Calculated properties

Q: What does r2SCAN meta-GGA give for Ti2Mo2SSe7 (P3m1)?
A: The density of states within about 0.4 eV of the Fermi level is 0.258 states/eV per atom.

Q: What does r2SCAN meta-GGA give for RaNiBr$_{6}$ (R$\bar{3}$m)?
A: The lowest optical phonon at the zone centre (negative if imaginary) is -26.58 cm⁻¹.

Q: What does DFT-LDA give for V$_{5}$WC$_{3}$ (P3m1)?
A: The volume is 11 Å³/atom.

Q: What does HSEsol give for Ta4ZnAlN2 (P-6m2) (on the lattice of V4ZnAlN2)?
A: The density of states within about 0.2 eV of the Fermi level is 0.261 states/eV per atom.

Task: estimate the HSE06 hybrid DFT result for AgZnVO4 (I-4) (+1.6% biaxial strain in the (100) plane).
Answer: calculated smallest direct gap 4.165 eV, energy relative to the unstrained cell 1.860 meV/atom and mean in-plane stress, positive in tension 1.196 GPa

Task: estimate the r2SCAN meta-GGA result for Li4HCl2Br (P2/m) (remark: doubtful).
Answer: hole mass (harmonic mean over directions) 1.972 m_e

Q: What does DFT-LDA give for Ru$_{2}$Si (Fm$\bar{3}$m)?
A: The energy of formation is -0.1 eV/atom.

Experimentally, HgCN2 (phase not stated) has a formation enthalpy of 276 kJ/mol (298 K).
Task: estimate the optPBE-vdW result for HgCN2 (P21/c).
Answer: energy of formation 0.4 eV/atom

Experiment gives unstrained GaS (layered hexagonal, P63/mmc) a highest zone-centre phonon of 359 cm⁻¹ (Raman spectroscopy).
Q: What does HSE06+D3 give for hexagonal GaS (+2% uniaxial strain along [11-20]) (remark: without LO-TO splitting)?
A: The top optical phonon is 364 cm-1.

Task: estimate the DFT (PBEsol) result for TaRh$_{2}$Ga (P4/mmm).
Answer: lowest optical phonon at the zone centre (negative if imaginary) 124.1 cm⁻¹, resistivity from phonons at 300 K (in the basal plane) 11.94 μΩ cm, resistivity from phonons at 300 K (along c) 10.24 μΩ cm, electron-phonon coupling constant λ 0.445 and electrons' mean free path at 300 K 11.14 nm

Q: What does Stillinger-Weber (force field) give for HgCd$_{4}$SeTe$_{4}$ (R3m)?
A: The volume is 33 Å³/atom.

Q: What does PET-OMAD-S (machine-learned potential) give for AlIn$_{2}$N$_{3}$ (Imm2)?
A: The volume is 14 Å³/atom.

Task: estimate the DFT-LDA result for ScTi$_{2}$Nb$_{3}$Mo$_{3}$Ga$_{3}$ (Cmm2) (remark: doubtful: it includes the strain energy of another functional's geometry).
Answer: energy of formation -0.3 eV/atom

Q: What does HSE06 hybrid DFT give for In$_{2}$NP (P3m1) (+1.5% biaxial strain in the (0001) plane)?
A: The energy relative to the unstrained cell is 4.495 meV/atom and the mean in-plane stress, positive in tension is 2.326 GPa.

Experiment gives GaTe0.5Se0.5 (alloy, monoclinic, C2/m) a band gap of 1.8 eV (nanostructure, photoluminescence).
Q: What does HSE06+D3 give for Ga2TeSe (P-6m2) (-2.4% uniaxial strain along [11-20])?
A: The calculated band gap is 1.2 eV.

Q: What does PET-OMat-S (machine-learned potential) give for NaGdSe2 (R-3m) (-2.4% biaxial strain in the (0001) plane)?
A: The volume is 26 Å³/atom.